Computed values

formula & symmetry & system & functional & remark & result & expt. \\
\hline
black phosphorus & - & [100], [001] shear strain component = +1.5% & DFT (LDA) & without LO-TO splitting & maximum zone-center phonon frequency (no LO-TO splitting) 465 cm-1 & unstrained P (orthorhombic A17 black phosphorus, Cmce): highest zone-centre phonon 467 cm⁻¹ (Raman) \\
rhombohedral MgZn2In2O6 & R3m & (11-20) plane strained biaxially by +1% & DFT-PBEsol & - & cell volume per atom 12.8 Å³/atom & - \\
rhombohedral CdZn3GeO6 & R3m & - & DFT-HSE06 & - & heat of formation -1.26 eV/atom & - \\
monoclinic Mg3AsBr3 & Pm & - & r²SCAN+D3(BJ) & - & electron effective mass m* 0.28 m_e & - \\
monoclinic In3AlNP3 & Cm & - & DFT-r2SCAN & - & cell volume per atom 21.2 Å³/atom & - \\
EuOH & R-3m & -4.5% biaxial strain in the (0001) plane & optPBE-vdW & - & largest local magnetic moment (spin contribution) 6.058 μB; E_strain 41.37 meV per atom; mean in-plane stress (negative in compression) -11.03 GPa & - \\
Zr2Pt2Se7Te & P3m1 & +1% uniaxial strain along [1-100] & HSE06+D3(BJ) & - & calculated E_gap 0.00 eV & - \\
hexagonal Ba2Al3Si & P-6m2 & - & DFT-PBEsol & - & heat of formation -0.28 eV/atom & - \\
cubic V6IrGe & Pm-3 & - & r²SCAN-L & - & heat of formation -0.39 eV/atom & - \\
Si5C4Ge & I-4m2 & - & DFT-r2SCAN & - & length of lattice vector a 3.181 Å; c lattice constant 23.57 Å; crystal density 3.636 g/cc; mean nearest-neighbour distance 1.942 Å & - \\
tetragonal InBN2 & P-4m2 & at p = 3 GPa & PBEsol on HSE06 bands with spin–orbit coupling & - & directionally averaged electron mobility at room temperature 696.9 cm²/Vs; basal-plane electron mobility at room temperature 707.9 cm²/Vs; μ_n (∥ c, T = 300 K) 674.8 cm²/Vs; hole mobility μ_h at room temperature (averaged over directions) 86.36 cm²/Vs; in-plane (ab) hole mobility at room temperature 87.73 cm²/Vs; μ_h (∥ c, 300 K) 83.63 cm²/Vs & - \\
hexagonal YNi2Al & P63/mmc & keeping the ScNi2Al lattice & DFT-r2SCAN & - & DOS near E_F (about ±0.2 eV) 0.540 states/eV per atom & - \\
orthorhombic barium disilicide & Pnma & - & DFT-PBEsol & without LO-TO splitting & maximum zone-center phonon frequency (no LO-TO splitting) 486 cm-1 & BaSi2 (orthorhombic, Pnma): highest zone-centre phonon 486 cm⁻¹ (film, Raman microscopy) \\
trigonal NbMo3S2Se6 & P3m1 & - & MS-PBEl & - & DOS near E_F (about ±0.4 eV) 0.213 states/eV per atom & - \\
MgAg2GeSe4 & I-42m & - & evGW@r²SCAN & - & calculated E_gap 1.48 eV & - \\
tetragonal Hf2MoRu & P4/mmm & - & SevenNet-l3i5 (machine-learned potential) & - & elastic constant C44 20.00 GPa; Poisson's ratio from the Hill-averaged bulk and shear moduli 0.418; v_L (polycrystal) 4.025 km s⁻¹; v_t (polycrystal) 1.512 km s⁻¹; θ_D from the mean sound velocity 195.9 K & - \\